[PET-OMat-S (machine-learned potential)] Cr3O8Sn in Pmmm, no. 47: lowest optical phonon at the zone centre (negative if imaginary) = 91.08 cm⁻¹
[PET-OMat-S (machine-learned potential)] SeTeZn2 in R3m, no. 160, +1.5% equibiaxial strain in (0001), other strain components zero: lowest optical phonon at the zone centre (negative if imaginary) = 43.49 cm⁻¹
[DFT-LDA] BrIn2P in P-6m2, no. 187: lowest optical phonon at the zone centre (negative if imaginary) = -26.31 cm⁻¹
[GFN1-xTB (tight binding)] GeSi2Sn in Pmm2, no. 25: lowest optical phonon at the zone centre (negative if imaginary) = 57.09 cm⁻¹
[SevenNet-l3i5 (machine-learned potential)] BaPt2Se3 in P41212, no. 92: lowest optical phonon at the zone centre (negative if imaginary) = 19.48 cm⁻¹
[PET-OMat-S (machine-learned potential)] Mg2SeTe in P-6m2, no. 187: lowest optical phonon at the zone centre (negative if imaginary) = 101.2 cm⁻¹
[DFT (PBE)] O4TaV in R-3m, no. 166, at the lattice parameters of LuTaO4: lowest optical phonon at the zone centre (negative if imaginary) = -120.8 cm⁻¹
[SevenNet-l3i5 (machine-learned potential)] HfNbO4 in Pc: lowest optical phonon at the zone centre (negative if imaginary) = 82.44 cm⁻¹
[MACE-MPA-0 (machine-learned potential)] InTl5Y2 in I4/mmm, no. 139: lowest optical phonon at the zone centre (negative if imaginary) = 32.92 cm⁻¹
[MACE-MPA-0 (machine-learned potential)] NiSi4Ti in P4/mmm, no. 123: lowest optical phonon at the zone centre (negative if imaginary) = 183.5 cm⁻¹
[PET-OMat-S (machine-learned potential)] NbSi6Ta2 in C222, no. 21: lowest optical phonon at the zone centre (negative if imaginary) = 114.0 cm⁻¹
[DFT (PBE)] BaO3Ti in P4mm, no. 99, at the lattice parameters of PbTiO3: lowest optical phonon at the zone centre (negative if imaginary) = 152.1 cm⁻¹, mean electronic relative permittivity = 5.250, long-wavelength refractive index (mean over directions) = 2.291 [lab value: unstrained BaO3Ti (P4mm): electronic permittivity = 5.76 (square of refractive index); unstrained BaO3Ti (perovskite, P4mm): refractive index = 2.4]
[DFT (PBE)] BrLi in P63/mmc, no. 194, -3% equibiaxial strain in (10-10), other strain components zero: lowest optical phonon at the zone centre (negative if imaginary) = 80.50 cm⁻¹, mean electronic relative permittivity = 3.548 [lab value: unstrained BrLi (Fm-3m): electronic permittivity = 3.2 (from n squared)]
[DFT (PBEsol)] wolframite-type InO4Ta: lowest optical phonon at the zone centre (negative if imaginary) = 106.2 cm⁻¹, mean electronic relative permittivity = 4.936, long-wavelength refractive index (mean over directions) = 2.222
[PET-OMat-S (machine-learned potential)] Fe3CoNi2 in P3m1: lowest optical phonon at the zone centre (negative if imaginary) = 81.99 cm⁻¹
[r2SCAN meta-GGA] MgZnO2 in Cmmm, +0.8% biaxial strain in the (001) plane: lowest optical phonon at the zone centre (negative if imaginary) = 75.24 cm⁻¹
[PET-OMAD-S (machine-learned potential)] Al5B2P7 in R3m: lowest optical phonon at the zone centre (negative if imaginary) = 54.95 cm⁻¹
[PET-OMat-S (machine-learned potential)] CrNiSb in P-62m, no. 189: lowest optical phonon at the zone centre (negative if imaginary) = 50.86 cm⁻¹
[PBE+D3(BJ)] O2SbTl in P4mm, no. 99, (001)-plane biaxial strain: -2.25%: lowest optical phonon at the zone centre (negative if imaginary) = 79.48 cm⁻¹, mean electronic relative permittivity = 7.207, long-wavelength refractive index (mean over directions) = 2.685
[DFT (PBEsol)] cubic perovskite F3RbZn, [110]–[001] shear strain: +2.25%: lowest optical phonon at the zone centre (negative if imaginary) = 111.8 cm⁻¹, mean electronic relative permittivity = 2.545, long-wavelength refractive index (mean over directions) = 1.595 [lab value: unstrained F3RbZn (Pm-3m): refractive index = 1.508 (powder, at 589 nm, grain immersion)]
[DFT (PBEsol)] Cu2GaInO4 in P-3m1, no. 164: lowest optical phonon at the zone centre (negative if imaginary) = 41.26 cm⁻¹
[PET-OMat-S (machine-learned potential)] Ag2Ni3P in R-3m, no. 166: lowest optical phonon at the zone centre (negative if imaginary) = 83.92 cm⁻¹
[PET-OMAD-S (machine-learned potential)] AlNbO4 in P-4m2, at 10 GPa: lowest optical phonon at the zone centre (negative if imaginary) = -114.5 cm⁻¹
[revPBE+D3(BJ)] alpha-OSn, (001)-plane biaxial strain: +0.8%: lowest optical phonon at the zone centre (negative if imaginary) = 104.6 cm⁻¹